Calculated properties

GW (G₀W₀@PBE) run on zinc-blende BeSe [F-43m] finished: theoretical minimum direct energy gap = 5.569 eV [experiment: smallest direct gap = 5.5 eV (zincblende, direct gap at zone centre)]
HSE06@PBE run on rutile germanium(IV) oxide, -1% biaxial strain in the (001) plane finished: theoretical minimum direct energy gap = 3.057 eV [experiment: unstrained GeO2 (rutile, P42/mnm): band gap = 4.68 eV]
r²SCAN+rVV10 run on hexagonal GeSb4Te7 [P-3m1], +2.4% biaxial strain in the (0001) plane finished: theoretical minimum direct energy gap = 0.259 eV
HSE06@PBE run on Cs2HfS3 [P21/m], -0.75% uniaxial strain along [001] finished: theoretical minimum direct energy gap = 2.545 eV
PBE run on CaLa4HgSe8 [I-4] finished: theoretical minimum direct energy gap = 0.444 eV
PBE0@PBE run on monoclinic HfSSe [#6], -0.5% biaxial strain in the (001) plane finished: theoretical minimum direct energy gap = 1.776 eV
PBEsol run on SnO2, sheet, +1% uniaxial strain in its plane, at right angles to a shortest lattice vector finished: theoretical minimum direct energy gap = 3.360 eV
PBE0 run on Zn4Se3Te [Pmm2] finished: theoretical minimum direct energy gap = 2.418 eV
LDA run on rhombohedral caesium hexafluoroarsenate (CsAsF6) [#148] finished: theoretical minimum direct energy gap = 5.671 eV
GW (G₀W₀@PBEsol) run on trigonal Hf2SnO6 [#164], at 10 GPa finished: theoretical minimum direct energy gap = 4.703 eV
GW (G₀W₀@PBE) run on h-boron nitride [#194], +1.5% uniaxial strain along [1-100] finished: theoretical minimum direct energy gap = 5.033 eV [experiment: BN (hexagonal (h-BN), P63/mmc): smallest direct gap = 6.45 eV (film, doped, 300 K, photocurrent excitation spectroscopy)]
PBE0@PBE run on monoclinic hafnium zirconate (HfZrO4) [#7], +1% uniaxial strain along [100], other dimensions held finished: theoretical minimum direct energy gap = 6.478 eV
PBE run on γ-copper monobromide finished: theoretical minimum direct energy gap = 0.412 eV [experiment: band gap = 3.08 eV (direct)]
HSE06 run on orthorhombic Cs2Cu2Br3Cl3 [#42], on the lattice of Cs2Au2Br3Cl3 finished: theoretical minimum direct energy gap = 0.842 eV
GW (G₀W₀@PBE) run on Pb2SSe [P4/nmm] finished: theoretical minimum direct energy gap = 0.603 eV [experiment: PbS0.5Se0.5 (alloy, Fm-3m): band gap = 0.33 eV (300 K)]
PBE run on cubic Ba2HfZrO6 [#225] finished: theoretical minimum direct energy gap = 3.460 eV